KAlTe2 [I4/mcm] was studied in an optimally tuned hybrid with spin-orbit coupling, where its calculated bandgap energy equals 2.9 eV. cubic Ga16 Pd7 Sc6 [Fm$\bar{3}$m] was studied in DFT (r2SCAN), where its B$_0$ equals 114 GPa. Within G0W0 with the Bethe-Salpeter equation (from r²SCAN), cubic Zn$_2$Ti$_3$O$_8$ is found to have a calculated optical band gap (G0W0-BSE) of 4.30 eV, a lowest G₀W₀-BSE excitation energy at Q = 0 of 4.34 eV and a calculated exciton binding energy included in the optical gap of 0.41 eV. Nd4O4S3 [Amm2] was studied in r²SCAN+rVV10, where its heat of formation equals -3.1 eV atom⁻¹. monoclinic Cu1 Zr54 [C2/m] (non-spin-polarized) was studied in DFT (r2SCAN), where its calculated density equals 6.45 g/cm3, its cohesion energy equals 5.61 eV atom⁻¹ and its density of states at the Fermi level equals 0.842 per eV per atom. triclinic Ge1 O32 S8 Te7 [P1] was studied in hybrid DFT (HSE06), where its calculated bandgap energy equals 4.2 eV. tetragonal Al1 Ge1 Mo6 [P$\bar{4}$m2] was studied in DFT (r2SCAN), where its G-modulus equals 132 GPa and its modulus of elasticity equals 335 GPa. In the lab, BiTaO4 (phase not stated) shows a density of 9.149 g/cm³ (from XRD lattice parameters). In the lab, BiTaO4 (P-1) shows a band gap of 3.06 eV (powder, UV-vis diffuse reflectance). Within r²SCANh, orthorhombic bismuth orthotantalate [Pnna] is found to have a calculated minimum direct energy gap of 4.40 eV, a calculated density of 9.12 g/cm3 and a decomposition energy ΔE$_d$ (compound minus competing phases) of -37 meV per atom. Within r²SCAN+rVV10, hexagonal Hg1 K6 S4 [P6$_3$mc] is found to have a magnetic moment per atom of 0.0 Bohr magnetons per atom. The (411) surface of Ti4Sb3 [I-43d] was studied in DFT (r2SCAN), where its surface energy equals 1.2 J m⁻². Within hybrid DFT (HSE06), Ca3Ga2N4 [I41/acd] is found to have a calculated bandgap energy of 2.8 eV. ScNi6As4 [P-6m2] was studied in DFT (r2SCAN), where its heat of formation equals -0.5 eV atom⁻¹. Within a search for surface states (r²SCAN), Sr(N3)2 [Fddd] is found to have a calculated intrusion of empty surface bands into the bulk gap of 0.00 eV, a calculated energy by which filled surface states extend into the bandgap of 0.21 eV and a calculated combined extension of occupied and unoccupied surface states into the gap of 0.21 eV. monoclinic ordered Sn$_{0.5}$Ge$_{0.5}$O$_2$ (10$\bar{1}$) [P2$_1$/c] was studied in DFT (r2SCAN), where its surface energy equals 1.2 J m⁻². Within DFT (PBEsol), the (102) surface of BaMg4Si3 [P4/mmm] is found to have a surface energy of 0.8 J m⁻². An Ag interstitial in triclinic La2 O9 W2 [P$\bar{1}$] was studied in the study of a defect (r²SCAN, against HSE06's band edges), where its defect formation energy (DFE) with E$_F$ at the center of the band gap, under defect-favoring growth conditions equals 1.45 eV and its Ag_i formation energy (E$_F$ at midgap, elemental Ag reference) equals 1.45 eV.